Q: What does r²SCAN give for TlSe-type InTlTe₂?
A: The atomic volume is 34.1 Å^3/atom.
Experimentally, InTlTe2 (I4/mcm) has a volume of 32.28 Å³/atom (diffraction).

Q: What does GFN1-xTB (tight binding) give for Pt₃PdSe₈ in R3̄ ((0001) in-plane biaxial strain of +2.4%)?
A: The atomic volume is 20.1 Å^3/atom.